* O4PtSn (I41md, no. 109), platinum-site iron (Fe_Pt), 25% Fe doping: HSEsol (remark: doubtful: the moment doesn't fit the electron count, so bands are partly filled on this k-mesh) calculated largest gap near E_F 1.899 eV, calculated energy gap between occupied and unoccupied states 0.000 eV, net spin magnetic moment per cell 5.5 Bohr magnetons, largest atomic spin magnetic moment 4.174 Bohr magnetons
* BaSrAl4O8 (Imm2), neutral O vacancy (site 1 of 3), 28-atom cell: HSE06 hybrid DFT calculated largest gap near E_F 4.259 eV, calculated energy gap between occupied and unoccupied states 4.259 eV
* ordered Mg0.5Zn0.5O (Cm, no. 8): PBE0@PBE calculated largest gap near E_F 4.406 eV, calculated energy gap between occupied and unoccupied states 4.406 eV [observed: Mg0.5Zn0.5O (alloy, P63mc): band gap 4.5 eV (film)]
* ordered PbSe0.75Te0.25 (I4/mmm, no. 139), neutral hydrogen in an interstitial position (H_i), 40-site supercell: MS1 calculated largest gap near E_F 0.279 eV, calculated energy gap between occupied and unoccupied states 0.000 eV
* CdSe4SnZn (I-4, no. 82), neutral vacancy on the tin sublattice (V_Sn), 35-site supercell: PBEsol+D3(BJ) calculated largest gap near E_F 0.582 eV, calculated energy gap between occupied and unoccupied states 0.102 eV
* AuMgRbTe2 (C2/m, no. 12), neutral vacancy on the rubidium sublattice (V_Rb), 30-site supercell: DFT (PBEsol) calculated largest gap near E_F 1.705 eV, calculated energy gap between occupied and unoccupied states 0.000 eV
* Al4PAs3 (Pm), neutral As vacancy (site 3 of 3), 32-atom cell: LAK calculated largest gap near E_F 0.802 eV, calculated energy gap between occupied and unoccupied states 0.730 eV
* Lu2MoO6 (I-42m, no. 121): N12 calculated largest gap near E_F 3.579 eV, calculated energy gap between occupied and unoccupied states 3.579 eV
* Na2ZnSn2S6 (Fdd2), Sb substituting for Sn, 1 in 8: DFT-LDA (remark: doubtful) calculated largest gap near E_F 0.455 eV [observed: undoped Na2ZnSn2S6 (orthorhombic, Fdd2): band gap 2.71 eV]
* F6GaIn2Na (Fm-3m, no. 225), neutral antisite gallium on the sodium sublattice (Ga_Na), 40-site supercell: HSE06 hybrid DFT calculated largest gap near E_F 3.267 eV, calculated energy gap between occupied and unoccupied states 3.267 eV
* ordered Mg0.5Zn0.5Se0.5Te0.5 (R3m, no. 160), neutral vacancy on the zinc sublattice (V_Zn), 28-site supercell: HSE06 hybrid DFT calculated largest gap near E_F 1.864 eV, calculated energy gap between occupied and unoccupied states 0.000 eV
* AgNb3O8 (Cm, no. 8): r2SCAN+rVV10 calculated largest gap near E_F 2.051 eV, calculated energy gap between occupied and unoccupied states 2.051 eV
* MgZnSiO4 (Pmc21), Cu substituting for Mg, 1 in 4: DFT (PBEsol) calculated largest gap near E_F 1.764 eV, calculated energy gap between occupied and unoccupied states 0.584 eV
* Cd3PbSe3Te (Pmm2, no. 25), tellurium-site iodine (I_Te), substituted fraction x = 1/4: r2SCAN meta-GGA calculated largest gap near E_F 1.562 eV, calculated energy gap between occupied and unoccupied states 0.000 eV
* SrCuTeF (P4/nmm), Sb substituting for Te, 1 in 8: TM calculated largest gap near E_F 1.393 eV, calculated energy gap between occupied and unoccupied states 0.000 eV
* CdTe, cadmium-site strontium (Sr_Cd), substituted fraction x = 1/16: HSE06 hybrid DFT calculated largest gap near E_F 1.751 eV, calculated energy gap between occupied and unoccupied states 1.751 eV [observed: undoped CdTe (F-43m): band gap 1.5 eV (bulk)]
* InNi2O6Ta (R3, no. 146), oxygen-site nitrogen (N_O) (site 1 of 2), substituted fraction x = 1/24: HSE06 hybrid DFT calculated largest gap near E_F 2.057 eV, calculated energy gap between occupied and unoccupied states 2.057 eV, net spin magnetic moment per cell 1 Bohr magnetons, largest atomic spin magnetic moment 1.729 Bohr magnetons
* AlN6Sc4Y (C2/m, no. 12): DD-r2SCANH calculated largest gap near E_F 1.319 eV, calculated energy gap between occupied and unoccupied states 1.319 eV
* ordered Sn0.5Ge0.5O2 (Cmmm, no. 65), oxygen-site selenium (Se_O) (next to 2 Ge and 1 Sn), substituted fraction x = 1/16: PBE0 calculated largest gap near E_F 1.939 eV, calculated energy gap between occupied and unoccupied states 1.939 eV
* orthorhombic FeSi2, iron-site ruthenium (Ru_Fe) (site 1 of 2), substituted fraction x = 1/8: HSE06 hybrid DFT calculated largest gap near E_F 1.643 eV, calculated energy gap between occupied and unoccupied states 1.643 eV [observed: undoped FeSi2 (β, Cmce): band gap 0.86 eV (77 K, indirect, optical measurements)]
* HfMg2O4 (I41/amd, no. 141), neutral antisite magnesium on the hafnium sublattice (Mg_Hf), 28-site supercell: N12-SX calculated largest gap near E_F 4.465 eV, calculated energy gap between occupied and unoccupied states 1.036 eV, net spin magnetic moment per cell 2 Bohr magnetons, largest atomic spin magnetic moment 0.402 Bohr magnetons
* orthorhombic AgCNS, sulfur-site germanium (Ge_S), substituted fraction x = 1/8: HSE06 hybrid DFT calculated largest gap near E_F 1.294 eV [observed: AgCNS (C2/c): band gap 3.4 eV (powder, nanostructure, diffuse reflectance)]
* Tl2Pd3Se4 (Fmmm): HSE06 hybrid DFT calculated largest gap near E_F 0.834 eV, calculated energy gap between occupied and unoccupied states 0.834 eV
* K2NiF4-type Ba2O4Sn, barium-site scandium (Sc_Ba), substituted fraction x = 1/10: HSE06 hybrid DFT calculated largest gap near E_F 3.256 eV
* InPS3Se (P1), Tl substituting for In, 25% Tl: RS-DDH calculated largest gap near E_F 2.699 eV, calculated energy gap between occupied and unoccupied states 2.699 eV
* AgF6Ta (P42/mcm, no. 132), fluorine-site chlorine (Cl_F) (site 1 of 2), substituted fraction x = 1/24: DD-r2SCANH calculated largest gap near E_F 6.901 eV, calculated energy gap between occupied and unoccupied states 6.901 eV
* Cd5S2Se4Zn (P31m, no. 157), neutral vacancy on the selenium sublattice (V_Se) (site 1 of 2), 36-site supercell: rMS-RPBEl calculated largest gap near E_F 1.767 eV, calculated energy gap between occupied and unoccupied states 1.767 eV
* I6RuZr (P31m, no. 157), neutral native ruthenium interstitial (Ru_i), 24-site supercell: vdW-DF-cx calculated largest gap near E_F 0.254 eV, calculated energy gap between occupied and unoccupied states 0.254 eV
* scheelite-type CaMoO4, molybdenum-site chromium (Cr_Mo), substituted fraction x = 1/4: DFT (PBEsol) (remark: doubtful: it relaxed to a cell whose proportions differ from the given one's by over 8%) calculated largest gap near E_F 2.466 eV, calculated energy gap between occupied and unoccupied states 2.466 eV [observed: undoped CaMoO4 (tetragonal scheelite, I41/a): band gap 4.5 eV (single crystal, optical absorption)]
* Al3As3In4P4 (P1, no. 1), neutral antisite phosphorus on the indium sublattice (P_In) (site 4 of 4), 28-site supercell: HSE06 hybrid DFT calculated largest gap near E_F 0.574 eV, calculated energy gap between occupied and unoccupied states 0.574 eV
* Cl3GeK (P21/m, no. 11), germanium-site antimony (Sb_Ge), substituted fraction x = 1/6: B3LYP (remark: doubtful) calculated largest gap near E_F 1.787 eV
* F7KSc2 (Cmmm, no. 65): HSE06 hybrid DFT calculated largest gap near E_F 8.279 eV, calculated energy gap between occupied and unoccupied states 8.279 eV